Calculated properties

tetragonal TiIrO₄ (P4̄2₁m)
functional: LAK
density of states within about 0.4 eV of the Fermi energy: 0.345 states/eV per atom

trigonal Zr₂CN (P3̄m1), P substitutional on C (site 2 of 2), 1 in 9
functional: DFT (LDA)
remark: doubtful: it includes the strain energy of another functional's geometry
ΔE_sub: 0.22 eV

tetragonal CsRb₃I₂Br₂ (I4/mmm)
functional: PBE0@PBE
calculated electronic band gap: 5.54 eV

trigonal Pd₃P₂S₈ (P3̄m1)
functional: r2SCAN+D3(BJ)
heat of formation: -0.45 eV atom⁻¹

tetragonal La₄BiSb (I4mm)
functional: DFT (PBE)
B0: 49 GPa

Si2N2O (Cmc21), (010) surface, 8.3 Å film
functional: PBE+D4
conduction band minimum below the vacuum level: 3.55 eV

orthorhombic Ti₂Cu₁₂AlNi (Fmm2)
functional: MACE-MPA-0 (machine-learned potential)
heat of formation: -0.06 eV atom⁻¹

Ge2Si5 (Imm2), P substituting for Ge (site 4 of 4), 1 in 8
functional: DFT (r2SCAN)
unit-cell edge length a: 3.868 angstrom
lattice parameter b: 3.870 angstrom
c: 38.36 angstrom
average distance from the dopant site to its 4 nearest neighbors: 2.342 angstrom
volume change per atom: -1.310 %

FeCoNi (Imm2), (010) surface, 3.5 Å film
functional: MEAM (force field)
E_surf: 2.14 J m-2

orthorhombic Hf₂SnSiO₈ (Pmm2)
functional: DFT (PBE)
crystallographic density Dx: 3.316 g/cm³
mean nearest-neighbour distance: 1.804 angstrom
unit-cell edge length a: 6.001 angstrom
lattice parameter b: 6.097 angstrom
c: 8.646 angstrom
mean bond length at the Si site for 4-fold coordination: 1.635 angstrom

monoclinic Ge₂SSe (P2₁/m), 2D sheet, 2 layers
functional: HSE06@PBE
E_vac − E_VBM: 4.98 eV
observed: Ge2SSe (alloy, Pnma): ionisation energy 5.6 eV (XPS)

orthorhombic HfPtGe₂ (Pmn2₁), (100) slab, 3.8 Å film
functional: DFT (r2SCAN)
remark: doubtful: it includes the strain energy of another functional's geometry
E_surf: 1.28 J m-2

TaNbFe4Al2 (R-3m), (11-20) surface, 10.4 Å film
functional: DFT (PBEsol)
remark: doubtful
E_vac − EF: 4.61 eV

rhombohedral AgHf₂N₃ (R3̄m), (112̄0) slab, 8.2 Å film
functional: DFT (PBEsol)
mean nearest-neighbour distance: 2.058 angstrom
film thickness t from the outermost nuclear positions: 6.598 angstrom
separation of the closest pair of atoms: 1.977 angstrom

orthorhombic Ba₂AlSb (Amm2), neutral native Ba interstitial, 32-atom cell
functional: DFT (PBE)
maximum host-atom displacement: 0.443 angstrom

orthorhombic Ni₂CuSn (Ama2), (100) slab, 6.4 Å film
functional: DFT (PBE)
density of states within about 0.2 eV of the Fermi energy: 0.673 states/eV per atom